In experiments on Li3AsO4 (Pmn21), a = 6.276 Å (powder X-ray diffraction, on the paper's own axes). At the DFT-r2SCAN level, beta-Li3AsO4 shows a lattice constant a of 6.251 Å, a lattice constant b of 5.367 Å and a lattice constant c of 4.944 Å.
At the DFT-PBEsol level, Zn6TeS2Se3 (C2, monoclinic) shows a lattice constant a of 12.55 Å, a lattice constant b of 5.609 Å, a lattice constant c of 7.947 Å, a density of 5.135 g/cm³, a mean distance to the nearest neighbour of 2.380 Å and a β of the conventional cell of 108.4 °.
According to DFT-PBEsol, Y2ScGaN4 (Cm, monoclinic) has a lattice constant a of 10.77 Å, a lattice constant b of 3.249 Å, a lattice constant c of 5.787 Å, a density of 5.757 g/cm³, a mean distance to the nearest neighbour of 2.170 Å and a β of the conventional cell of 97.01 °.
At the DFT-PBE level, a N dopant on an O site (N_{O}) (site 5 of 6) in MgZnO2 (Cm, monoclinic) (x_N = 16.7%) shows a lattice constant a of 11.88 Å, a lattice constant b of 3.290 Å, a lattice constant c of 7.870 Å, a mean distance from the doped site to its 4 nearest neighbours of 2.033 Å and a change in volume per atom of 1.680 %.
According to DFT-PBE, a Si dopant on an Al site (Si_{Al}) (site 5 of 5) in WMoAl10 (P312, trigonal) (on 1 of 30 sublattice sites) has a lattice constant a of 4.910 Å, a lattice constant c of 8.863 Å, a mean distance from the doped site to its 12 nearest neighbours of 2.772 Å and a change in volume per atom of -0.505 %.
At the DFT-PBEsol level, Si substituting for Ga in InGaO3 (R-3) (25% Si) shows a lattice constant a of 5.203 Å, a lattice constant c of 14.28 Å, a mean distance from the doped site to its 6 nearest neighbours of 1.846 Å and a change in volume per atom of -0.366 %.
According to PBE+D3(BJ), Sb2SSeTe (R3m, rhombohedral) has a lattice constant a of 4.063 Å, a lattice constant c of 28.25 Å, a density of 5.947 g/cm³, a mean distance to the nearest neighbour of 2.824 Å and a mean spacing of the layers of 9.417 Å.
At the DFT (LDA) level, Sr2WCrO6 (P4/mmm) shows a lattice constant a of 3.890 Å, a lattice constant c of 7.656 Å, a density of 7.267 g/cm³, a mean distance to the nearest neighbour of 2.060 Å and a mean distance from W to its 6 nearest neighbours of 1.937 Å.
According to PBE+D3(BJ), a Fe dopant on a Mo site (Fe_{Mo}) (site 2 of 3) in WMo3Se8 (Pmm2, orthorhombic) (on 1 of 6 sublattice sites) has a lattice constant a of 3.287 Å, a lattice constant b of 12.67 Å, a lattice constant c of 5.680 Å, a mean distance from the doped site to its 6 nearest neighbours of 2.458 Å and a change in volume per atom of -0.263 %.
According to DFT-PBEsol, a Cu dopant on a Ge site (Cu_{Ge}) (site 4 of 6) in Ge6STe5 (P1, triclinic) (on 1 of 12 sublattice sites) has a lattice constant a of 4.181 Å, a lattice constant b of 7.058 Å, a lattice constant c of 10.66 Å, a mean distance from the doped site to its 6 nearest neighbours of 2.860 Å and a change in volume per atom of -3.193 %.
According to rev-vdW-DF2, ZrWS3Se (P3m1, trigonal) has a lattice constant a of 3.375 Å and a lattice constant c of 12.52 Å.
At the DFT-PBEsol level, a Ni dopant on a Pd site (Ni_{Pd}) in EuPd2 (Fd-3m, cubic) (x_Ni = 25%) shows a lattice constant a of 7.545 Å, a mean distance from the doped site to its 6 nearest neighbours of 2.624 Å and a change in volume per atom of -4.716 %.
According to DFT-PBEsol, Mo3CrN4 (P-6m2, hexagonal) has a lattice constant a of 2.789 Å, a lattice constant c of 11.08 Å, a density of 8.808 g/cm³, a mean distance to the nearest neighbour of 2.096 Å and a shortest distance between two atoms of 2.036 Å.
According to DFT-r2SCAN, IrPt3Si4 (Pm, monoclinic) has a lattice constant a of 5.512 Å, a lattice constant b of 3.589 Å, a lattice constant c of 5.986 Å and a β of the conventional cell of 90.37 °.
In the lab, CuAlTe2 (chalcopyrite, I-42d) shows a density of 5.5 g/cm³. At the DFT-PBEsol level, CuAlTe2 (R-3m, rhombohedral) shows a lattice constant a of 3.955 Å, a lattice constant c of 19.25 Å, a density of 6.605 g/cm³, a mean distance to the nearest neighbour of 2.776 Å and a shortest distance between two atoms of 2.762 Å.
As measured, Au2P3 (C2/m) has a = 5.863, b = 14.439, c = 4.674 Å (X-ray diffraction, on the paper's own axes). At the DFT-PBEsol level, Au2P3 (C2/m, monoclinic) shows a lattice constant a of 5.856 Å, a lattice constant b of 14.53 Å, a lattice constant c of 4.678 Å, a density of 8.619 g/cm³, a mean distance to the nearest neighbour of 2.262 Å and a β of the conventional cell of 109.5 °.
According to DFT-PBE, Nb2VSn (Ama2, orthorhombic) has a lattice constant a of 5.193 Å, a lattice constant b of 7.332 Å, a lattice constant c of 7.456 Å, a density of 8.316 g/cm³, a mean distance to the nearest neighbour of 2.647 Å and a shortest distance between two atoms of 2.552 Å.
At the DFT-PBEsol level, Cu2InAlO4 (C2/m) shows a lattice constant a of 11.50 Å, a lattice constant b of 3.048 Å, a lattice constant c of 5.411 Å, a density of 5.888 g/cm³, a mean distance to the nearest neighbour of 1.884 Å and a β of the conventional cell of 98.26 °.
When LaScO3 (Pnma) is measured, a = 5.794, b = 8.095, c = 5.678 Å (295 K, on the paper's own axes) and the density is 5.786 g/cm³ (perovskite, from unit-cell volume). According to DFT-PBEsol, orthorhombic LaScO3 has a lattice constant a of 5.773 Å, a lattice constant b of 8.047 Å, a lattice constant c of 5.642 Å, a density of 5.875 g/cm³, a mean distance to the nearest neighbour of 2.147 Å and a mean distance from La to its 8 nearest neighbours of 2.595 Å.
At the DFT-PBE level, B substituting for Si in Zn2SiO4 (I-42d) (1 in 4) shows a lattice constant a of 7.067 Å, a lattice constant c of 6.427 Å, a mean distance from the doped site to its 4 nearest neighbours of 1.493 Å and a change in volume per atom of -2.969 %.
At the DFT-PBEsol level, TaVO5 (P2_1/m, monoclinic) shows a lattice constant a of 3.913 Å, a lattice constant b of 3.723 Å, a lattice constant c of 12.38 Å, a density of 5.742 g/cm³, a mean distance to the nearest neighbour of 1.796 Å and a β of the conventional cell of 90.01 °.
At the DFT-PBEsol level, Rh substituting for Cu in TiCuAl3 (P3m1) (1 in 6) shows a lattice constant a of 4.177 Å, a lattice constant c of 5.403 Å, a mean distance from the doped site to its 11 nearest neighbours of 2.668 Å and a change in volume per atom of 0.480 %.
At the DFT-PBEsol level, a Zn dopant on a Li site (Zn_{Li}) in LiF (on 1 of 27 sublattice sites) shows a lattice constant a of 4.061 Å, a mean distance from the doped site to its 6 nearest neighbours of 2.213 Å and a change in volume per atom of 4.004 %.
As measured, K2PdBr4 (P4/mmm) has a = 7.409, c = 4.309 Å (diffraction). At the DFT-PBE level, K2PdBr4 (P4/mmm, tetragonal) shows a lattice constant a of 7.540 Å and a lattice constant c of 4.431 Å.
According to DFT-PBEsol, a Si dopant on an Al site (Si_{Al}) in Ga3AlO6 (R3, rhombohedral) (on 1 of 4 sublattice sites) has a lattice constant a of 4.966 Å, a lattice constant c of 13.37 Å, a mean distance from the doped site to its 6 nearest neighbours of 1.829 Å and a change in volume per atom of 0.952 %.
At the PBE+D3(BJ) level, a Br dopant on a Se site (Br_{Se}) in TiMoSe2Te2 (P-6m2, hexagonal) (ε_biaxial = -0.8%, strain plane (0001) in the ordered-cell basis, doping level 1/8) shows a lattice constant a of 3.381 Å, a lattice constant c of 13.32 Å, a mean distance from the doped site to its 3 nearest neighbours of 2.622 Å and a change in volume per atom of -0.291 %.
According to DFT-PBE, In5As2Sb3 (Cm, monoclinic) has a lattice constant a of 7.922 Å, a lattice constant b of 4.574 Å and a lattice constant c of 18.81 Å.
At the DFT-PBEsol level, Sb substituting for As (site 2 of 2) in In5P3As2 (Cm) (1 in 6) shows a lattice constant a of 7.333 Å, a lattice constant b of 4.237 Å, a lattice constant c of 17.51 Å, a mean distance from the doped site to its 4 nearest neighbours of 2.762 Å and a change in volume per atom of 1.783 %.
At the DFT-r2SCAN level, Al substituting for Mg (next to 1 S and 3 Te) in Mg3S2Te (P3m1) (1 in 12) shows a lattice constant a of 4.161 Å, a lattice constant c of 10.35 Å, a mean distance from the doped site to its 4 nearest neighbours of 2.563 Å and a change in volume per atom of -0.655 %.
At the DFT-PBEsol level, Ga4Al2SbAs5 (P3m1, trigonal) shows a lattice constant a of 4.050 Å and a lattice constant c of 20.04 Å.
According to DFT (LDA), Cd4SSe3 (Pmm2) has a lattice constant a of 4.216 Å, a lattice constant b of 8.438 Å, a lattice constant c of 5.952 Å, a density of 5.636 g/cm³, a mean distance to the nearest neighbour of 2.556 Å and a mean distance from Se to its 4 nearest neighbours of 2.604 Å.
As measured, K2Sn2O3 (R-3m) has a = 6.001, c = 14.327 Å (single crystal, single-crystal X-ray diffraction). At the DFT-PBE level, rhombohedral K2Sn2O3 (R-3m) shows a lattice constant a of 6.147 Å and a lattice constant c of 14.45 Å.